Computed values

When cubic tantalum carbide is calculated with PBE, the bulk modulus is 326 GPa. Experimentally, it has a bulk modulus of 344 GPa (room-temperature experiment of Brown et al. 1966).

We ran PET-OMat-S (machine-learned potential) on YSc4N5 in R-3m and found that its bulk modulus is 184 GPa.